Computed values

PBEsol+D3(BJ) run on BaAl2 (Fd-3m), in the CaAl2 lattice finished: incompressibility = 95 GPa
GFN1-xTB (tight binding) run on Cu3Cl2Br (Immm) finished: incompressibility = 78 GPa
PET-OMAD-S+D3(BJ) (machine-learned potential) run on ordered In0.5Ga0.5S (P-6m2) finished: incompressibility = 39 GPa
SevenNet-0 (machine-learned potential) run on elemental sulfur (P3121) (remark: doubtful: it relaxed to a cell whose proportions differ from the given one's by over 8%) finished: incompressibility = 3 GPa; vs experimental value: S (amorphous, glassy): bulk modulus = 7.9 GPa (273 K)
SevenNet-l3i5 (machine-learned potential) run on Hg2Zn2SSe3 (Pm) finished: incompressibility = 50 GPa
optB88-vdW run on HfPtS4 (P2/m) finished: incompressibility = 40 GPa
GGA-PBEsol run on cubic perovskite cesium trichlorogermanate finished: incompressibility = 32 GPa
MACE-MPA-0 (machine-learned potential) run on Ni3Zn4 (C2/m) finished: incompressibility = 67 GPa
PET-MAD-S 1.6 (machine-learned potential) run on NbP (P-6m2) finished: incompressibility = 169 GPa; vs experimental value: NbP (I41md): bulk modulus = 207 GPa (synchrotron XRD in a diamond anvil cell)
GGA-PBEsol run on silver chromium disulfide (P-3m1) finished: incompressibility = 99 GPa
MACE-MPA-0+D3(BJ) (machine-learned potential) run on ordered Sn0.5Si0.25Ge0.25O2 (I-4) finished: incompressibility = 210 GPa
SevenNet-0 (machine-learned potential) run on Ga2AlSb3 (P3m1) finished: incompressibility = 44 GPa
PET-OMat-S (machine-learned potential) run on ordered Ga0.6Al0.4P0.4Sb0.6 (Cm) finished: incompressibility = 56 GPa
r²SCAN run on W (Im-3m) finished: incompressibility = 331 GPa; vs experimental value: bulk modulus = 310.6 GPa (single crystal, 298 K, ultrasonic pulse superposition)
GFN1-xTB (tight binding) run on wurtzite copper monochloride finished: incompressibility = 59 GPa; vs experimental value: CuCl (sphalerite, F-43m): bulk modulus = 39.3 GPa
GGA-PBE run on platinum finished: incompressibility = 245 GPa; vs experimental value: bulk modulus = 278.3 GPa (300 K)